Computed values

crystal & space group & case & functional & volume per atom [A^3/atom] & expt. \\
\hline
CW & P6$_3$mc & - & PET-OMat-S (machine-learned potential) & 12.8 & CW (P-6m2): volume = 10.38 Å³/atom (300 K, diffraction) \\
PtRu$_3$ & P$\bar{6}$m2 & - & DFT (LDA) & 13.5 & - \\
InP & - & -0.75% uniaxial strain parallel to [110] & DFT (r2SCAN) & 25.6 & unstrained InP (F-43m): volume = 25.41 Å³/atom (diffraction) \\
Nb2VRu3Si3 & Amm2 & - & SevenNet-0 (machine-learned potential) & 14.7 & - \\